Cs3Tl2I7 (I4/mmm) by DFT-r2SCAN → average volume per atom 50.4 Å³ per atom
Zn2MgTe3 (Cc) by DFT-r2SCAN → average volume per atom 30.3 Å³ per atom
Ta12Gd3LaO36 (Cm) by DFT-r2SCAN → average volume per atom 12.7 Å³ per atom
CuNi2Zr2 (Immm) by DFT-r2SCAN → average volume per atom 15.4 Å³ per atom
Ga2Ta3C (P4132) by DFT-r2SCAN → average volume per atom 14.5 Å³ per atom
Pt4Sr2Si2AsP (I-4m2) by DFT-r2SCAN → average volume per atom 18.8 Å³ per atom
Mo2W3Ta2 (R-3m) by DFT-r2SCAN → average volume per atom 16.3 Å³ per atom
CeCuSb2 (P4/nmm) by DFT-r2SCAN → average volume per atom 24.3 Å³ per atom
Ti20Pt3Ba24GeO72 (P3m1) by DFT-r2SCAN → average volume per atom 13.3 Å³ per atom
LiPdCdIn (F-43m) by DFT-r2SCAN → average volume per atom 17.2 Å³ per atom
SnHg6K2 (P-3m1) by r²SCAN+rVV10 → average volume per atom 27.9 Å³ per atom
SrNi5P2 (Immm) by DFT-r2SCAN → average volume per atom 13.6 Å³ per atom
V5Ge3 (I4/mcm), no spin by DFT-r2SCAN → average volume per atom 13.6 Å³ per atom; vs lab value: V5Ge3 (P63/mcm): volume 14.23 Å³/atom (diffraction)
Nb3Gd12SbO28 (C2/m) by DFT-r2SCAN → average volume per atom 13.7 Å³ per atom
Ca16AlV15O48 (P-1) by r²SCAN+U → average volume per atom 10.7 Å³ per atom
AgInMo2O8 (C2) by DFT-HSE06 → average volume per atom 12.5 Å³ per atom
O-form phosphorus(V) oxide by DFT-r2SCAN → average volume per atom 12.7 Å³ per atom; vs lab value: volume 12.45 Å³/atom (diffraction)
Ga4ZrC4 (P-3m1) by DFT-r2SCAN → average volume per atom 12.4 Å³ per atom
Al8C5N (R-3m) by DFT-r2SCAN → average volume per atom 11.5 Å³ per atom
HfZr4N5 (R-3m) by DFT-r2SCAN → average volume per atom 12.1 Å³ per atom
BiAl7V24O72 (P-1) by DFT-r2SCAN → average volume per atom 14.9 Å³ per atom
Al2Te5 (C2/m) by r²SCAN+rVV10 → average volume per atom 32.5 Å³ per atom
α-zirconium oxyphosphate by DFT-r2SCAN → average volume per atom 13.3 Å³ per atom; vs lab value: Zr2O(PO4)2 (Cmce): volume 13.06 Å³/atom (diffraction)
Li2Mn2(PO4)3 (P-1) by r²SCAN+U → average volume per atom 11.4 Å³ per atom
Mo17NiN36 (R3m) by DFT-r2SCAN → average volume per atom 9.4 Å³ per atom
Fe3TcHf2 (P63/mmc) by DFT-r2SCAN → average volume per atom 15.0 Å³ per atom
La2AlGe2 (C2/c) by r²SCAN+rVV10 → average volume per atom 24.3 Å³ per atom
MgHgS2 (P-4m2) by r²SCAN+rVV10 → average volume per atom 23.9 Å³ per atom
spinel Y2MgS4 (Fd-3m) by DFT-r2SCAN → average volume per atom 24.6 Å³ per atom
SnHgAg2TeSe3 (Cm) by HSE06+D3 → average volume per atom 28.1 Å³ per atom
MgSbO3 (R3) by DFT-r2SCAN → average volume per atom 11.7 Å³ per atom
GdAsO4 (I41/a) by DFT-r2SCAN → average volume per atom 12.1 Å³ per atom